Formula, Space group, Functional, Bulk modulus [GPa], measured
Ca₂LaZn₂Si₂, R3̄m, r2SCAN+rVV10, 47, -
Mn₂(PO₄)(P₂O₇), P1̄, r2SCAN+U, 82, -
Sr₁₄Sn₃As₁₂, R3, r2SCAN+rVV10, 43, -
LaYTi₂O₆, Pmc2₁, r2SCAN+U, 178, -
Mg₂Rh₅SiB₂, P4/mbm, r2SCAN meta-GGA, 219, -
YRh₆As₄, P6̄m2, r2SCAN meta-GGA, 194, -
Ni₃As₂, Ibam, r2SCAN meta-GGA, 146, -
Ca4Al6O12Te, I-43m, r2SCAN meta-GGA, 94, -
B2 TiCo, Pm-3m, r2SCAN meta-GGA, 161, bulk modulus 154 GPa
GeIrTe, P2₁/c, r2SCAN meta-GGA, 134, -
ScMg₅Pd₆, P2/m, r2SCAN meta-GGA, 105, -
SrCaMgAl, F4̄3m, r2SCAN meta-GGA, 30, -